Calculated properties

crystal & symmetry & system & method & remark & energy of formation [eV per atom] & measured \\
\hline
Hf3CN2 & C2/m & C2/m order with 39% unlike pairs & DFT-PBE & - & -1.56 & - \\
orthorhombic Pb$_{2}$Ge$_{2}$SeTe$_{3}$ & Pmmm & - & DFT-PBEsol & - & -0.20 & - \\
tetragonal YTaO$_{4}$ (yttrium tantalum oxide) & P$\bar{4}$m2 & - & WC & doubtful: it includes the strain energy of another functional's geometry & -3.35 & YTaO4 (M' monoclinic, P2/c): formation enthalpy -2067 kJ/mol (powder, 298 K, oxide melt solution calorimetry with literature oxide enthalpies) \\
Au4Al5Ga3 & P-42m & - & DFT-PBE & - & -0.36 & - \\
CrMnTe2 & P-3m1 & - & DFT-PBE & - & -0.06 & - \\
tetragonal YPbPO & P4/mmm & - & DFT-r2SCAN & doubtful: it includes the strain energy of another functional's geometry & -1.33 & - \\
orthorhombic ordered Ga$_{0.25}$Sc$_{0.75}$N & Pmmm & - & rSCAN & - & -1.68 & - \\
trigonal Cd$_{2}$BiAsS$_{6}$ & P$\bar{3}$1m & P$\bar{3}$1m configuration, 33% heteroatomic pairs & PET-MAD-S 1.6 (machine-learned potential) & - & -0.31 & - \\